{"compound": "AlPdNiLa", "space_group": "P63mc", "method": "DFT (r2SCAN)", "average QTAIM charge of La [e]": 1.48, "average QTAIM charge of Ni [e]": -1.16, "average QTAIM charge of Pd [e]": -1.65, "average QTAIM charge of Al [e]": 1.33}
{"compound": "InAuHfMg", "space_group": "P4mm", "method": "DFT (r2SCAN)", "indium 5p occupation number per atom": 2.6, "mean energy of the filled indium 5p states measured from the Fermi level [eV]": -3.08}
{"compound": "Bi2AlAu3", "space_group": "Pm", "method": "DFT (r2SCAN)", "EFG tensor eigenvalue Vzz for Al [×10²¹ V/m²]": 1.97, "aluminum electric field gradient (EFG) asymmetry parameter": 0.01, "absolute value of the nuclear quadrupole coupling constant of aluminum [MHz]": 6.98, "highest Al NQR frequency [MHz]": 2.09}
{"compound": "VCuKCl5", "space_group": "C2/c", "method": "r2SCAN+U", "μ0M [T]": 0.12}
{"compound": "CrCaAs2", "space_group": "R-3m", "method": "DFT (r2SCAN)", "stiffness matrix element C11 [GPa]": 116, "stiffness matrix element C12 [GPa]": 38.1, "stiffness matrix element C13 [GPa]": 58.1, "stiffness matrix element C33 [GPa]": 97.9, "stiffness matrix element C44 [GPa]": 48.1, "stiffness matrix element C14 [GPa]": 29.0}
{"compound": "OsAgOCl4", "space_group": "P-1", "method": "r2SCAN+rVV10", "μ0M [T]": 0.045, "degree of spin polarisation at the Fermi energy [%]": -23}
{"compound": "C7H7NS5", "space_group": "P21/c", "method": "r2SCAN+rVV10", "E_hull [meV per atom]": 241, "cohesive energy [eV atom⁻¹]": 4.44, "volumetric mass density [g/cm^3]": 1.65}
{"compound": "NaPuO5As", "space_group": "C2/c", "method": "r2SCAN+U", "magnetic moment at the Pu site [μ_B]": 3.48}
{"compound": "delta-CsPbI3", "space_group": "Pnma", "method": "r2SCAN+rVV10", "band gap pressure coefficient [meV/GPa]": -24.2, "calculated V(dE_g/dV) [eV]": 0.39, "calculated volume deformation potential of the minimum direct band gap [eV]": 0.31, "modulus of hydrostatic compression [GPa]": 15.9, "measured": "bulk modulus 27.7 GPa (orthorhombic Pnma, 298 K, synchrotron XRD)"}
{"compound": "CuBiF6", "space_group": "Fm-3m", "method": "r2SCAN+U", "V/N [Å3/atom]": 17.4}
{"compound": "KAu(IO3)4", "space_group": "C2", "method": "DFT (r2SCAN)", "formation enthalpy [eV atom⁻¹]": -0.46}
{"compound": "FeO (iron(II) oxide)", "space_group": "C2/c", "method": "hybrid DFT (HSE06)", "maximum absolute local magnetic moment on Fe (atomic-sphere integration) [μ_B]": 3.40, "measured": "FeO (Fm-3m): ordered moment 4.03 μB (for Fe, for the composition Fe₀.₉₉O, at 8 K, by neutron diffraction, on a powder)"}
{"compound": "BeAg2SiSe4", "space_group": "I-4", "method": "hybrid DFT (HSE06)", "calculated minimum direct energy gap [eV]": 2.44, "bandgap calculated with spin–orbit coupling (SOC) [eV]": 2.40}
{"compound": "Ga6PdCa", "space_group": "P4/mmm", "method": "DFT (r2SCAN)", "B0 [GPa]": 75}
{"compound": "FeLi3K2O4", "space_group": "P21/c", "method": "hybrid DFT (HSE06)", "calculated minimum direct energy gap [eV]": 4.61}
{"compound": "USm2S5", "space_group": "Pnma", "method": "DFT (r2SCAN)", "nearest-neighbour U–S distance [Å]": 2.65, "nearest-neighbour Sm–S distance [Å]": 2.86}
{"compound": "NbTi2N", "space_group": "R-3m", "method": "DFT (r2SCAN)", "ε2 at 3 eV excluding the intraband (Drude) term": 17, "ε2 at 5 eV excluding the intraband (Drude) term": 11}
{"compound": "Pt2VNb", "space_group": "P4/mmm", "method": "DFT (r2SCAN)", "free-carrier plasma energy without interband screening [eV]": 5.90, "unscreened plasma energy (minimum over polarisation directions) [eV]": 5.74, "energy of the lowest-lying plasmon [eV]": 13.20, "Q_LSP (−ε′/ε″) at 633 nm": 0.14, "fraction of incident sunlight absorbed by an opaque specimen [%]": 37, "fraction of daylight transmitted by a 10-nm-thick film [%]": 15}
{"compound": "Al2CaTe4", "space_group": "Cccm", "method": "r2SCAN + SOC", "spin splitting ΔEVB [meV]": 0.00, "k-linear spin-splitting coefficient of the valence band [eV Å]": 0.00, "spin-orbit-induced spin splitting in the conduction band [meV]": 0.00, "conduction-band spin-splitting coefficient α [eV Å]": 0.00}
{"compound": "Ni3Zn2Al8", "space_group": "Cmmm", "method": "DFT (r2SCAN)", "ε2 at 0.5 eV excluding the intraband (Drude) term": 70, "ε2 at 0.75 eV excluding the intraband (Drude) term": 48, "ε2 at 1 eV excluding the intraband (Drude) term": 31, "ε2 at 1.25 eV excluding the intraband (Drude) term": 18, "ε2 at 1.5 eV excluding the intraband (Drude) term": 15, "ε2 at 2 eV excluding the intraband (Drude) term": 19}
{"compound": "Y4CoIn3", "space_group": "P4/mmm", "method": "DFT (r2SCAN)", "ε2 at 0.5 eV excluding the intraband (Drude) term": 28, "ε2 at 0.75 eV excluding the intraband (Drude) term": 35, "ε2 at 1 eV excluding the intraband (Drude) term": 28, "ε2 at 1.25 eV excluding the intraband (Drude) term": 21, "ε2 at 1.5 eV excluding the intraband (Drude) term": 22, "ε2 at 2 eV excluding the intraband (Drude) term": 18}
{"compound": "Sr3MgSn3", "space_group": "C2/m", "method": "DFT (r2SCAN)", "formation enthalpy [eV atom⁻¹]": -0.71}
{"compound": "TaNi9Sn2", "space_group": "P4/mmm", "method": "DFT (r2SCAN)", "smallest nickel–nickel separation d_min [Å]": 2.54, "nearest-neighbour Ta–Ni distance [Å]": 2.54, "nearest-neighbour Ni–Sn distance [Å]": 2.60}
{"compound": "Au2K6Rb2O", "space_group": "P-31m", "method": "DFT (r2SCAN)", "real part of the dielectric constant at a wavelength of 633 nm": -0.97, "ε2 at 633 nm": 1.0}
{"compound": "C14H10ClNO3S", "space_group": "P-1", "method": "r2SCAN+rVV10", "formation enthalpy [eV atom⁻¹]": -0.17}
{"compound": "CsNa2TeCl", "space_group": "Cmcm", "method": "r2SCAN+rVV10 shifted to the HSE06 gap", "a-axis refractive index at 589 nm": 2.00, "refractive index along the b axis at 589 nm": 1.93, "refractive index nc at 589 nm": 2.02}
{"compound": "SnPd2LaAs", "space_group": "P4/nmm", "method": "DFT (r2SCAN)", "nearest-neighbour Pd–As distance [Å]": 2.53, "nearest-neighbour Pd–Sn distance [Å]": 2.65, "nearest-neighbour La–As distance [Å]": 3.28}
{"compound": "PdNb4Ta3", "space_group": "Pmmm", "method": "DFT (r2SCAN)", "reflectance at 450 nm [%]": 53, "reflectance at 550 nm [%]": 62, "reflectance at 633 nm [%]": 63, "reflectance at 650 nm [%]": 64}
{"compound": "Cu2Ba3K2Sb2S10", "space_group": "C2/m", "method": "r2SCAN+rVV10", "stiffness matrix element C11 [GPa]": 56.3, "stiffness matrix element C12 [GPa]": 23.9, "stiffness matrix element C13 [GPa]": 23.8, "stiffness matrix element C22 [GPa]": 54.8, "stiffness matrix element C23 [GPa]": 26.5, "stiffness matrix element C33 [GPa]": 62.6}
{"compound": "Co2CrTi3", "space_group": "P4/mmm", "method": "DFT (r2SCAN)", "abs. cross section per particle volume (small sphere in water, 400–700 nm) [μm²/μm³]": 7.7, "abs. cross section per particle volume (small sphere in water, 700–1350 nm) [μm²/μm³]": 5.2}
{"compound": "C10H10MnN8O6", "space_group": "P-1", "method": "hybrid DFT (HSE06)", "calculated energy gap [eV]": 4.26}
{"compound": "AlAuCa2", "space_group": "Amm2", "method": "DFT (r2SCAN)", "real part of the dielectric constant at a wavelength of 633 nm": -7.6, "ε2 at 633 nm": 9.6}